Within GGA-PBEsol, CoNi2Si6 (Immm) is found to have a density of states within about 0.2 eV of the Fermi level of 0.145 states/eV per atom.
Within revPBE, Mo1 O6 W1 (P4mm) (uniaxial [100] strain of +1.5%) is found to have a calculated band gap of 0.3 eV.
Ag1 N1 O3 (R-3c) was studied in PET-OMAD-S (machine-learned potential), where its volume equals 13 Å³ per atom. Measurements on Ag1 N1 O3 (Pbca) find a volume of 12.97 Å³/atom (diffraction).
Within HSE06@PBE, F6 Mg1 Pb2 (P-3m1) (constrained to the Ca2MgF6 lattice) is found to have a calculated band gap of 5.5 eV.
Within GGA-PBE, NiZnO2 (P1) (remark: doubtful: the gap is so narrow that the bands may be inverted) is found to have a mean electron effective mass of 0.26 electron masses.
Li2 Nb1 O6 Ta1 (R-3) (+3% equibiaxial strain in (0001)) was studied in GGA-PBEsol (remark: doubtful), where its hole mass (harmonic mean over directions) equals 1.868 m_e.
Ta6VC7 (Immm) was studied in PET-OMAD-S (machine-learned potential), where its volume equals 11 Å³ per atom.
Within Stillinger-Weber (force field), Cd8 S3 Te5 (P3m1) (uniaxial ε_[0001] = +2%, ε⊥ = 0) is found to have an energy relative to the unstrained cell of 3.296 meV/atom and a uniaxial stress, positive in tension of 1.721 GPa.